{"compound": "ZnMn2O4", "space_group": "I41/amd", "method": "vdW-DF-cx", "spin moment of Mn [μB]": 3.07}
{"compound": "monoclinic potassium ytterbium double tungstate", "method": "r2SCANh", "lattice constant a [Å]": 10.606, "lattice constant b [Å]": 10.250, "lattice constant c [Å]": 7.481, "cell angle β [degrees]": 130.79}
{"compound": "fluorite-type AuGa2", "method": "rev-vdW-DF2", "isotropic shear modulus [GPa]": 16.4, "isotropic Young's modulus [GPa]": 45.6, "isotropic Poisson's ratio": 0.391, "elastic constant C11 [GPa]": 84.1, "elastic constant C12 [GPa]": 62.5, "elastic constant C13 [GPa]": 62.5}
{"compound": "CsLaP4O12", "space_group": "P2_1, #4", "method": "B3LYP", "theoretical least direct gap [eV]": 7.37}
{"compound": "orthorhombic germanium(II) sulfide", "experiment": "refractive index 3.5 (single crystal, 298 K, zero-frequency limit, electronic part only)", "method": "HSE06", "remark": "of the electrons alone, at long wavelengths", "refractive index": 3.03, "birefringence": 0.160}
{"compound": "rock-salt AgCl", "space_group": "Fm-3m", "experiment": "shear modulus 8.1 GPa (rocksalt), Young's modulus 19.99 GPa (single crystal), Poisson's ratio 0.414 (isotropic average of measured elastic constants), C11 59.6 GPa (single crystal), C12 36.1 GPa (cubic, single crystal, 298 K)", "method": "vdW-DF3-opt2", "isotropic shear modulus [GPa]": 8.04, "isotropic Young's modulus [GPa]": 23.0, "isotropic Poisson's ratio": 0.427, "elastic constant C11 [GPa]": 74.4, "elastic constant C12 [GPa]": 41.3, "elastic constant C13 [GPa]": 41.3}
{"compound": "alpha-lithium zinc orthophosphate", "method": "RPBE", "lattice constant a [Å]": 17.731, "lattice constant b [Å]": 10.027, "lattice constant c [Å]": 17.635, "cell angle β [degrees]": 110.95}
{"compound": "spinel Yb2CdS4", "method": "PBE+D3", "remark": "in its own antiferromagnetic order", "net moment [μB per atom]": 0.00}
{"compound": "rock-salt strontium monotelluride", "experiment": "smallest direct gap 3.6 eV (optical spectroscopy)", "method": "PBE", "theoretical least direct gap [eV]": 2.49}
{"compound": "Hg7InS6Cl5", "space_group": "P-1, #2", "system": "on the r2SCAN+rVV10 structure", "method": "G0W0@PBE", "theoretical least direct gap [eV]": 2.57}
{"compound": "K3Nb2AsSe11", "space_group": "Cc", "system": "on the r2SCAN+rVV10 structure", "method": "G0W0 and the Bethe-Salpeter equation, for the lowest exciton, which may be dark or indirect", "theoretical optical gap [eV]": 1.86}
{"compound": "MoBr3 (molybdenum(III) bromide)", "space_group": "Pmmn, #59", "experiment": "MoBr3 (phase not stated): formation enthalpy -284 kJ/mol (298 K)", "method": "PET-OMATPES (a learned potential that was trained on r2SCAN), at its own relaxed structure and not DFT's", "remark": "in space group P6_3/mcm", "energy of formation [eV per atom]": -0.76}
{"compound": "delafossite silver indium oxide", "system": "on the r2SCAN structure", "experiment": "optical gap 2.1 eV (from a Tauc plot, at an unstated temperature, by diffuse reflectance, on a powder)", "method": "TASK", "theoretical band gap [eV]": 1.48}
{"compound": "Mn3O4 (manganomanganic oxide)", "space_group": "I4_1/amd, #141", "experiment": "saturation moment per atom 0.264 μB (body-centred tetragonal, 0 K)", "method": "RPBE", "remark": "in its own antiferromagnetic order", "net moment [μB per atom]": 0.00}
{"compound": "PrAlO3 (praseodymium orthoaluminate)", "space_group": "R-3c, #167", "experiment": "volume 10.78 Å³/atom (diffraction)", "method": "revPBE", "volume [Å³ per atom]": 11.2}
{"compound": "MnPSe3 (manganese selenophosphate)", "space_group": "R-3, #148", "system": "on the r2SCAN+rVV10 structure", "experiment": "band gap 2.27 eV (rhombohedral van der Waals layered, optical absorption)", "method": "G0W0@r2SCAN+U with spin-orbit coupling", "theoretical band gap [eV]": 2.89}
{"compound": "CsTbCdSe3", "space_group": "Cmcm, #63", "system": "on the r2SCAN+rVV10 structure", "experiment": "band gap 2.6 eV (single crystal, (001) face)", "method": "HISS", "remark": "4f levels left out", "theoretical least direct gap [eV]": 3.51}
{"compound": "Cs2HfF6 (caesium hexafluorohafnate)", "space_group": "P-3m1, #164", "method": "r2SCAN", "remark": "without LO-TO splitting", "top optical phonon [cm⁻¹]": 581}
{"compound": "chalcopyrite AgInSe2", "space_group": "I-42d", "experiment": "formation enthalpy -241.8 kJ/mol", "method": "rev-vdW-DF2", "energy of formation [eV per atom]": -0.36}
{"compound": "Li2ZnGe", "space_group": "F-43m, #216", "method": "BEEF-vdW", "theoretical band gap [eV]": 0.00}
{"compound": "B6P", "space_group": "R-3m", "method": "vdW-DF-cx", "volume [Å³ per atom]": 8.8}
{"compound": "SnGeS3", "space_group": "P2_1/c, #14", "system": "on the r2SCAN+rVV10 structure", "experiment": "band gap 2.23 eV", "method": "G0W0@HSE06", "theoretical least direct gap [eV]": 2.87}
{"compound": "YAu3", "space_group": "Pmmn, #59", "method": "BEEF-vdW", "volume [Å³ per atom]": 20.9}
{"compound": "Nb (columbium)", "experiment": "longitudinal speed of sound 5.1 km/s (298 K), transverse speed of sound 2092 m/s, or 2.092 km/s (293 K), Debye temperature 281 K (bulk value, not surface)", "method": "LAK", "longitudinal speed of sound [km/s]": 4.86, "transverse speed of sound [km/s]": 1.72, "Debye temperature [K]": 211}